DFT results

Cl3In2Mn2N3 [P-6m2, No. 187] was studied in PBE, where its volume equals 17.1 Å³ per atom.

NbMoS2Se2 [P-6m2] was studied in rev-vdW-DF2, where its volume equals 19.8 Å³ per atom.

Within MACE-MPA-0 (machine-learned potential), LiPtIn2 [Fm-3m] is found to have a volume of 18.1 Å³ per atom.

Mn3SSe2 [C2/m, No. 12] (biaxial ε_∥ = +3%, (010) plane) was studied in PBEsol, where its volume equals 18.3 Å³ per atom.

Hf3NbO8 [Amm2, No. 38] (uniaxially strained by -2% along [010]) was studied in PBEsol, where its volume equals 10.6 Å³ per atom.

Within PBEsol, Al2As3Ga [P3m1, No. 156] (biaxial ε_∥ = +1.5%, (0001) plane) is found to have a volume of 23.3 Å³ per atom.

Mn3RhN [Pm-3m] was studied in LDA (remark: doubtful: a missing or small moment may come from starting with too little spin, or none), where its volume equals 10.0 Å³ per atom.

Within PBEsol, GaLi2Pt [F-43m, No. 216] is found to have a volume of 13.6 Å³ per atom. When it is measured, the volume is 13.97 Å³/atom (diffraction).

Ge3Si7Sn4 [R3m, No. 160] was studied in MACE-MPA-0 (machine-learned potential), where its volume equals 24.9 Å³ per atom.

Within PBEsol, O4SiSn [C2, No. 5] (uniaxially strained by -0.75% along [010]) is found to have a volume of 18.1 Å³ per atom.

Cd2SeTe [P-4m2, No. 115] was studied in rev-vdW-DF2, where its volume equals 32.8 Å³ per atom.

AlN3ScY [P3m1, No. 156] was studied in LAK, where its volume equals 11.6 Å³ per atom.